Computed values

formula & space group & method & remark & result & experiment \\
\hline
B$_{4}$SbAs$_{3}$ & P-43m & GGA-PBE & doubtful & average ε$_{∞}$ 10.44; long-wavelength index of refraction (isotropic average) 3.232 & - \\
Si$_{2}$SnC & P31m & GGA-PBEsol & doubtful & average ε$_{∞}$ 16.08; long-wavelength index of refraction (isotropic average) 4.010 & - \\
calcite calcium carbonate & - & GGA-PBEsol & - & average ε$_{∞}$ 2.794; long-wavelength index of refraction (isotropic average) 1.671; signed birefringence (n$_{ε}$ − n$_{ω}$) -0.192 & electronic permittivity = 2.63 (in the basal plane, infrared reflectance), refractive index = 1.6 (powder, chalk), size of the birefringence = 0.172 (chalk pigment) \\
NaBiTi$_{2}$O$_{6}$ (BNT) & C2/m & GGA-PBE & - & average ε$_{∞}$ 4.551; long-wavelength index of refraction (isotropic average) 2.133 & NaBiTi2O6 (alloy, R3c): refractive index = 2.321 (film, transmission fringes) \\
Ce$_{2}$SnSiO$_{8}$ & I-4m2 & GGA-PBE & - & average ε$_{∞}$ 6.300 & - \\
CdZnSn$_{2}$O$_{6}$ & R3 & GGA-PBE & doubtful & average ε$_{∞}$ 5.019; long-wavelength index of refraction (isotropic average) 2.240 & - \\
ScInAlGaO$_{6}$ & R3 & GGA-PBEsol & - & average ε$_{∞}$ 4.374; long-wavelength index of refraction (isotropic average) 2.091; signed birefringence (n$_{ε}$ − n$_{ω}$) -0.042 & - \\
Li6Cl4IBr & Cmmm & PBEsol+D3(BJ) & - & average ε$_{∞}$ 3.414; long-wavelength index of refraction (isotropic average) 1.848 & - \\